Computed values

Within PBE, HfZrCN (space group P4/mmm) is found to have an elastic constant C13 of 106.1 GPa, an elastic constant C33 of 540.2 GPa, an elastic constant C44 of 170.5 GPa, a Poisson's ratio (Hill average) of 0.201, a longitudinal speed of sound in a polycrystal of 7.046 km/s and a transverse speed of sound in a polycrystal of 4.310 km/s.
Within PBEsol, MnCdTe₂ (space group R3m) (under 0.5 GPa) (remark: not the ground state) is found to have a volume of 32 Å³/atom.
Within PBE, an isolated sheet of CuAlPBr (in-plane strain: -1%, biaxial) (remark: doubtful) is found to have a density of states within about 0.2 eV of the Fermi level of 0.508 states/eV per atom.
PdAg3 (space group I4/mmm) (-1.5% uniaxial strain along [001]) was studied in PET-OMat-S (machine-learned potential), where its lowest optical phonon at the zone centre (negative if imaginary) equals 116.5 cm⁻¹.
Within PBEsol, CdZnSeTe (space group P3m1) (+1.6% uniaxial strain along [11-20]) is found to have a volume of 28 Å³/atom.
Within BLYP, TaTi₃Si₂Ge₂ (space group Pmmm) is found to have a density of states within about 0.2 eV of the Fermi level of 0.610 states/eV per atom.
Within PBEsol, ordered Sn₀.₃₁₂₅Ge₀.₆₈₇₅ (space group P3m1) (under 3 GPa) is found to have a volume of 25 Å³/atom.
Within GW (G0W0@PBE), B1 silver(I) chloride (ε_biax = +0.8% in the (111) plane) is found to have a calculated smallest direct gap of 4.743 eV. Experimentally, unstrained AgCl (Fm-3m) has a smallest direct gap of 5.1 eV (roughly, at an unstated temperature, from the absorption edge).
MnPbO₄ (space group Cmmm) was studied in PBE+U, where its net magnetic moment equals 0.5 μB/atom.
ordered Cd₀.₅Zn₀.₅Te (space group P3m1) (+1.6% strain along the [11̄00] axis, no transverse cell relaxation) was studied in PBEsol, where its hole mass (harmonic mean over directions) equals 0.175 m_e, its energy relative to the unstrained cell equals 1.404 meV/atom and its uniaxial stress, positive in tension equals 1.052 GPa.
Sc₂ZrGeO₇ (space group Cmc2₁) was studied in PBE, where its formation energy equals -2.8 eV/atom.
Within GLLB-SC, rutile zinc difluoride is found to have a mean electron effective mass of 0.50 m_e.
Within PBEsol, InCl (space group Cmcm) (-2.4% uniaxial strain along [010]) is found to have a lattice constant a of 4.266 Å, a lattice constant b of 11.61 Å, a lattice constant c of 4.406 Å, a density of 4.576 g/cm³, a mean distance to the nearest neighbour of 2.807 Å and a shortest distance from In to its first shell of neighbours of 2.807 Å. Measurements on unstrained InCl (Cmcm) find a density of 4.18 g/cm³ (red form).
osbornite (titanium mononitride) (-2% uniaxial deformation along [001]) was studied in PBEsol, where its calculated band gap equals 0.0 eV. In experiments on unstrained TiN (rock-salt (B1), Fm-3m), the band gap is 0 eV (a metal, no gap).
ordered Na₀.₅Li₀.₅TiO₂ (space group C2/m) (under biaxial strain of +2% in the (001) plane, other dimensions fixed) was studied in PBEsol, where its density of states within about 0.2 eV of the Fermi level equals 0.474 states/eV per atom, its energy relative to the unstrained cell equals 7.011 meV/atom and its mean in-plane stress, positive in tension equals 5.902 GPa.
Within MACE-MPA-0 (machine-learned potential), ordered Mg₀.₅Cd₀.₅Ga₀.₅Al₁.₅O₄ (space group R3m) is found to have a shear modulus (Hill average) of 71.54 GPa, a Young's modulus (Hill average) of 188.0 GPa, an elastic constant C11 of 285.1 GPa, an elastic constant C12 of 113.0 GPa, an elastic constant C13 of 98.82 GPa and an elastic constant C33 of 326.4 GPa.
Nd₂PdO₄ (space group I4/mmm) was studied in HSE06, where its largest spin moment on one atom equals 2.817 μB.
Within PET-OMat-S (machine-learned potential), RbPbI₂Br (space group Pmmm) (P21/m symmetry prior to optimization) is found to have a volume of 47 Å³/atom.
Within MACE-MPA-0 (machine-learned potential), C54-titanium disilicide (under biaxial strain of +2% in the (001) plane, other dimensions fixed) is found to have an energy relative to the unstrained cell of 10.15 meV/atom and a mean in-plane stress, positive in tension of 5.732 GPa.
Within PET-OMat-S+D3(BJ) (machine-learned potential), ordered Cd₀.₂Hg₀.₈Te (space group I4̄m2) is found to have a shear modulus (Hill average) of 13.91 GPa, a Young's modulus (Hill average) of 37.47 GPa, an elastic constant C11 of 64.12 GPa, an elastic constant C12 of 22.65 GPa, an elastic constant C13 of 35.61 GPa and an elastic constant C33 of 50.45 GPa. As measured, Cd0.2Hg0.8Te (alloy, F-43m) has a Young's modulus of 48.1 GPa (single crystal, (111) face, Bridgman-grown).
Within PBEsol, Al₂BP₃ (space group P3m1) is found to have a mean electron effective mass of 0.34 m_e.
HgZnS2 (space group R3m) was studied in PBE, where its formation energy equals -0.4 eV/atom.
Within PBEsol, Ni₅AuSn₂ (space group Amm2) is found to have a density of 11.26 g/cm³, a mean distance to the nearest neighbour of 2.569 Å, a lattice constant a of 4.303 Å, a lattice constant b of 5.481 Å, a lattice constant c of 9.102 Å and a mean distance from the Ni site to its 12 nearest neighbours of 2.663 Å.
MoCrGe2S2 (space group P2/m) (+1.5% biaxial strain in the (001) plane) was studied in PBEsol, where its volume equals 17 Å³/atom.
GaTa (space group Cmmm) (+1.5% uniaxial deformation along [010]) was studied in MACE-MPA-0 (machine-learned potential) (remark: without LO-TO splitting), where its highest zone-center phonon frequency equals 200 cm-1.
Within revPBE, TlGaF4 (space group I-4m2) is found to have a formation energy of -2.2 eV/atom.
AlGa7PAs7 (space group Cm) was studied in PBE+D4, where its mean electron effective mass equals 0.05 m_e.
Within PET-OMat-S+D3(BJ) (machine-learned potential), FeSi-type ruthenium monosilicide is found to have a volume of 13 Å³/atom.
Ge₂BiInS₅ (space group P3m1) was studied in LDA, where its calculated smallest direct gap equals 0.205 eV.
Within PBEsol, AlW₃Mo₄ (space group P2) (+2.4% [010]/[100] shear strain) is found to have a density of states within about 0.2 eV of the Fermi level of 0.556 states/eV per atom, an energy relative to the unstrained cell of 2.932 meV/atom and a shear stress of 2.584 GPa.
ordered Sn₀.₂₅Ge₀.₇₅S (space group Pm) (fixed SnGe₃Se₄ cell) was studied in r2SCAN, where its mean electron effective mass equals 0.35 m_e.
Within PBEsol, ordered Hf₀.₅Zr₀.₅O₂ (space group Pmmn) (ε_biax = +0.75% in the (001) plane) is found to have a mean electron effective mass of 0.87 m_e.